Computed values

Within GGA-PBEsol, KTlLa4O4Te3 in Cmmm is found to have a cell volume per atom of 24.2 Å³/atom.
Cs4GeSiAs4 in I222 was studied in r²SCAN, where its incompressibility equals 18 GPa.
Within r²SCAN, palmierite-type strontium orthovanadate is found to have a cell volume per atom of 14.1 Å³/atom. In experiments on Sr3V2O8 (R-3m), the volume is 14.10 Å³/atom (diffraction).
Within r²SCAN, MgCu4In in F-43m is found to have a shear modulus G of 38 GPa and an elastic modulus of 102 GPa.
MgTa4C5 (310) in I4/m was studied in r²SCAN, where its work function equals 3.75 eV.
Within r²SCAN, Tl3PaF8 (211) in Pm-3m is found to have a surface energy σ of 0.17 J/m².
KSc8B12 in Pmma was studied in GGA-PBEsol, where its ΔEf equals -0.70 eV/atom.
Within r²SCAN, CsK2Ag2H4I4F5 (001) in P-42m is found to have a surface energy σ of 0.27 J/m².
Within r2SCAN+rVV10, NaTa4Ni20Cu4Te4 in I4/mmm is found to have a shear modulus G of 46 GPa and an elastic modulus of 119 GPa.
CoTe3 (103) in Pnnm (slab: large) was studied in r²SCAN, where its COOH adsorption energy using the regularized-restored SCAN (r²SCAN) functional equals -0.35 eV, its HCOO adsorption energy using the regularized-restored SCAN (r²SCAN) functional equals -0.55 eV and its r2SCAN adsorption energy difference (COOH minus HCOO) equals 0.21 eV.
CaGa2Si2 in P-3m1 was studied in r²SCAN, where its density equals 3.75 g cm⁻³, its decomposition energy (negative if stable) equals 100 meV/atom, its cohesive energy equals 3.68 eV/atom and its DOS at the Fermi level equals 0.15 per eV per atom.
A dilute Cu solute in WC-type NbN in P-6m2 was studied in r²SCAN, where its dissolution energy of copper equals 2.56 eV, its solution energy of Cu referenced to its chemical potential at saturation equals 2.56 eV, its ΔV per Cu atom equals -2.3 Å^3 and its change in heat of solution ΔH_sol on going from the elemental reference to saturation equals 0.00 eV.
Within r²SCAN, the (21-31) surface of Li3Ta8Co8Ga3Sn5 in R3m (no spin) (remark: may be polar) is found to have a surface energy σ of 2.31 J/m².
Within r2SCAN+rVV10, W3TeSe5 (001) in Cmc21 is found to have a surface energy σ of 0.19 J/m².
Within r2SCAN+rVV10, HgInGaSnP4 in I-4 is found to have a density of 5.47 g cm⁻³, a decomposition energy (negative if stable) of 31 meV/atom and a cohesive energy of 3.22 eV/atom.
Within r²SCAN, LaOsO3 in Pnma (remark: the magnetic order is undecided) is found to have a max. atomic moment of 0.50 μ_B, a Js of 0.18 T, a magnitude of the spin polarisation P at the Fermi energy of 79 % and an energy by which FM order is favored over the best competing order of 1 meV per magnetic atom.